{"compound": "rhombohedral ordered MgS0.4Se0.4Te0.2", "space_group": "#160", "method": "PET-OMat-S (machine-learned potential)", "formation energy [eV per atom]": -1.21}
{"compound": "MgMn3F8", "space_group": "Immm", "method": "PBE", "formation energy [eV per atom]": -2.66}
{"compound": "trigonal MgHgZnSe3", "space_group": "#156", "method": "PBE", "remark": "doubtful: it includes the strain energy of another functional's geometry", "formation energy [eV per atom]": -0.49}
{"compound": "TmPr4Fe10As10", "space_group": "I4/m", "method": "PBE", "formation energy [eV per atom]": -0.62}
{"compound": "monoclinic ordered AlSe0.25S0.75", "space_group": "#6", "method": "PBE", "remark": "doubtful: it includes the strain energy of another functional's geometry", "formation energy [eV per atom]": -0.78}
{"compound": "hexagonal Cd3InPAs2", "space_group": "#187", "method": "PBE", "formation energy [eV per atom]": 0.04}
{"compound": "PtSb2", "space_group": "P-3m1", "method": "r2SCAN+rVV10", "remark": "doubtful: it includes the strain energy of another functional's geometry", "formation energy [eV per atom]": -0.36, "expt.": "PtSb2 (Pa-3): formation enthalpy = -161 kJ/mol (at 298 K, by direct synthesis calorimetry)"}
{"compound": "monoclinic HfNb2GeO8", "space_group": "#8", "method": "r2SCAN", "remark": "doubtful: it includes the strain energy of another functional's geometry", "formation energy [eV per atom]": -2.76}
{"compound": "cubic CuAu3", "space_group": "#221", "method": "PBEsol", "formation energy [eV per atom]": -0.03, "expt.": "CuAu3 (phase not stated): formation enthalpy = -16.1 kJ/mol (298 K)"}
{"compound": "Ta2Si", "space_group": "I4/mcm", "method": "PBEsol", "formation energy [eV per atom]": -0.60, "expt.": "formation enthalpy = -126 kJ/mol (298 K)"}
{"compound": "Sr2TiMoS6", "space_group": "I4/m", "method": "LAK", "remark": "doubtful: it includes the strain energy of another functional's geometry", "formation energy [eV per atom]": -1.54}
{"compound": "cubic ordered Si0.5Sn0.5", "space_group": "#221", "method": "TPSS", "remark": "doubtful: it includes the strain energy of another functional's geometry", "formation energy [eV per atom]": 0.41}